## PtSiSb (No. 61)
DFT-r2SCAN results
lattice constant a: 6.355 Å
length of lattice vector b: 6.377 Å
c-axis lattice parameter: 11.56 Å
experimental value: a = 6.313, b = 6.335, c = 11.395 Å (diffraction, on the paper's own axes)

## tantalum nitride (No. 189), Pd_Ta defect (3-fold site), site fraction 1/18
DFT-HSE06 results
electronic density of states near the Fermi level (within about 0.4 eV): 0.161 states/eV per atom

## ordered Cs₀.₅Rb₀.₅NaSe (No. 99), Pb_Na defect, site fraction 1/8
DFT (LDA) results
remark: doubtful: it includes the strain energy of another functional's geometry
energy of substitution: 2.64 eV

## HfCu₂Se₂Te (No. 12)
DFT-HSE06 results
theoretical direct band gap: 1.209 eV

## BaSrSnO4 (Cmc21)
DFT-HSE06 results
theoretical VBM–CBM gap: 4.40 eV

## AlAuTi (110) (No. 216), film 10.7 angstroms in thickness
DFT-PBEsol results
work function φ: 4.15 eV

## Sn₅Pt₂, (101̄1)-oriented slab, ca. 8 Å thick, outermost tin exchanged for gallium
SG4 results
electronic density of states near the Fermi level (within about 0.2 eV): 0.521 states/eV per atom

## BiCuCa (101̄0) (No. 186), film 4.0 angstroms in thickness
DFT-PBEsol results
avg. NN distance rNN: 2.662 Å
film thickness (nucleus to nucleus): 2.779 Å
closest atom–atom distance: 2.528 Å

## Zr2TiNi4Ge4 (Immm)
DFT-PBEsol results
electronic density of states near the Fermi level (within about 0.4 eV): 0.490 states/eV per atom
ΔE_mix vs. Immm Zr₃Ni₄Ge₄ and Immm Ti₃Ni₄Ge₄: 15.96 meV atom⁻¹

## B2 NiAl (Pm-3m), Mn substituting for Ni, 1 in 16
DFT-HSE06 results
energy of substitution: 2.66 eV

## Zn₅Ir₂La₅ (No. 12)
DFT-PBEsol results
theoretical VBM–CBM gap: 0.00 eV

## Ga₃ZnCa (No. 119)
DFT-HSE06 results
electronic density of states near the Fermi level (within about 0.4 eV): 0.182 states/eV per atom

## titanium diselenide, (001)-oriented slab, ca. 8 Å thick, outermost selenium exchanged for tellurium
DFT-PBEsol results
work function φ: 4.97 eV

## ordered Ga₀.₅Al₀.₅Se₀.₅S₀.₅ (No. 164), isolated sheet, 4 monolayers
HSE06+D3 results
ionization potential (IP): 6.52 eV

## CuSrSF (100) (No. 129), film 17.5 angstroms in thickness
SG4 results
ionization potential (IP): 3.59 eV

## MnAg₃P₂O₈ (No. 2), neutral Oᵢ defect, 42-site supercell
DFT-HSE06 results
remark: doubtful: the run may have ended in a false, metastable or unconverged electronic or spin state
M_tot per cell: 14 μ_B

## ordered Ba₀.₂₅Sr₀.₇₅PtTe (No. 12)
DFT-PBEsol results
bulk modulus B0: 67 GPa

## YRhIn (P-62m), (10-10) surface, 19.2 Å film
DFT (LDA) results
work function φ: 3.06 eV

## Hf₅YN₆ (No. 12), neutral V_Hf defect (site 1 of 3), 36-atom supercell, elemental reference states
DFT-HSE06 results
remark: doubtful: it includes the strain energy of another functional's geometry
energy of formation: 1.78 eV

## In₃Hf₅ (No. 193), Zr_Hf defect (8-fold site), site fraction 1/20
DFT-PBEsol results
energy of substitution: -0.19 eV

## GaIn₅Se₆ (No. 156), neutral V_In defect (site 2 of 5), 36-atom supercell, elemental reference states
r2SCAN+D3(BJ)-ATM+SOC results
remark: doubtful
energy of formation: 2.91 eV

## Ag₂₆Ge (No. 225)
DFT-r2SCAN results
lattice constant a: 12.32 Å

## Sn₂PtLa (No. 11), Al_Sn defect (site 1 of 3), site fraction 1/16
DFT-HSE06 results
electronic density of states near the Fermi level (within about 0.4 eV): 0.307 states/eV per atom

## AuCuGa2O4 (P-6m2)
DFT-PBEsol results
formation energy: -1.30 eV/atom